First-principles data

Q: What does r²SCAN+rVV10 give for MnMo₁₇S₃₆ (Amm2)?
A: The heat of formation is -1.0 eV per atom.

Task: estimate the r²SCAN+rVV10 result for NaOH·H₂O (P1̄).
Answer: volume 8 A^3/atom

Task: estimate the r²SCANh result for Lu₁₅AgBi₁₆O₄₈ (P1).
Answer: computed E_gap with SO coupling 1.75 eV, density 9.19 g/cc and energy above the convex hull of competing phases 57 meV atom⁻¹

Task: estimate the r²SCAN result for half-Heusler ScPtSb.
Answer: density 9.38 g/cc, energy above the convex hull of competing phases -265 meV atom⁻¹ and atomization energy per atom 5.37 eV per atom

Q: What does r²SCAN give for CsRbSc₄Hf₄N₁₀ (P2/m)?
A: The shear modulus μ is 99 GPa and the Young's modulus is 246 GPa.

Task: estimate the HSE06 result for AgBi₂O₄ (P4/ncc).
Answer: computed lowest direct bandgap 1.89 eV

Task: estimate the r²SCAN+rVV10 result for RbTe3 (Cmcm).
Answer: density 5.14 g/cc, energy above the convex hull of competing phases 109 meV atom⁻¹, atomization energy per atom 2.54 eV per atom and DOS at the Fermi level 0.42 per eV per atom

Task: estimate the r²SCAN result for Pt4Au3In (P4/mmm).
Answer: heat of formation -0.1 eV per atom

Q: What does DD-r²SCANH with spin-orbit coupling give for ZnAl₂GeAs₄ (I4̄2m)?
A: The offset of the lowest direct gap above the band gap computed with DD-r²SCANH is 0.19 eV.

Q: What does PBEsol give for MgHf4Nb6Sn4C8 (P2/m) (compare: mixture)?
A: The V_PBEsol is 15.15 A^3/atom and the E_f (PBEsol) is -0.652 eV per atom.

Task: estimate the r²SCAN result for ZrNiH₃(011) (Cmcm) (non-spin-polarized).
Answer: γ_surf 1.5 J m⁻²

Task: estimate the r²SCAN result for Ag₂₃SnTcSb₇O₃₂ (C2).
Answer: heat of formation -0.8 eV per atom

Q: What does RPBE give for CoBe₂ (Cmmm) (compare: elements)?
A: The GGA-RPBE atomic volume is 8.67 A^3/atom, the formation energy computed using the RPBE functional is -0.246 eV per atom and the maximum local magnetic moment (RPBE) is 0.00 μ_B.

Task: estimate the derived from a search for surface states (r²SCAN+rVV10) result for TlGeCl₃ (P2₁2₁2₁) (remark: may differ on a face or cut of like energy).
Answer: fraction of the bulk semilocal band gap retained at the surface 100 %

Q: What does HSE06 give for BaNb₂O₆ (Fddd)?
A: The volume is 15 A^3/atom.
Experiment gives BaNb2O6 (P21/c) a volume of 13.86 Å³/atom (diffraction).

Q: What does DD-RSH-CAM with spin-orbit coupling give for SiTeS (Cc)?
A: The computed energy band gap is 2.7 eV.